| Formula | Space group | System | Theory | Remark | Result | experimental value |
|---|---|---|---|---|---|---|
| FeAl5 | P-62m, No. 189 | - | hybrid DFT (HSE06) | - | largest local magnetic moment (spin contribution) 2.501 μB | - |
| CsScMnI6 | P312, No. 149 | - | DFT (LDA) | - | largest local magnetic moment (spin contribution) 4.516 μB | - |
| Ca3NiMnO6 | R-3c, No. 167 | biaxially strained by -3.6% in the (11-20) plane | DFT (r2SCAN) | not the ground state | largest local magnetic moment (spin contribution) 2.715 μB; E(ε) − E(0) 29.94 meV atom⁻¹; average in-plane stress (σxx + σyy)/2 (tensile > 0) -11.95 GPa | unstrained Ca3NiMnO6 (R-3c): ordered moment = 2.2 μB (for Mn, neutron powder diffraction) |
| CsAgRuCl6 | P312, No. 149 | - | hybrid DFT (HSE06) | doubtful: the cells may be in different spin or electronic states, so their differences needn't come from the stated change | largest local magnetic moment (spin contribution) 1.382 μB | - |
| NiCrF5 | C2/c, No. 15 | - | hybrid DFT (HSE06) | - | largest local magnetic moment (spin contribution) 2.878 μB | - |
| GdAgOSe | P4/nmm, No. 129 | - | rMS-RPBEl | - | largest local magnetic moment (spin contribution) 6.808 μB | - |
| C4H10Br2CuN10 | P-1, No. 2 | under an applied pressure of 8 GPa | DFT (LDA) | - | largest local magnetic moment (spin contribution) 0.480 μB | - |
| VPtS4 | Cm, No. 8 | all spins aligned parallel | TASK | - | largest local magnetic moment (spin contribution) 1.437 μB | - |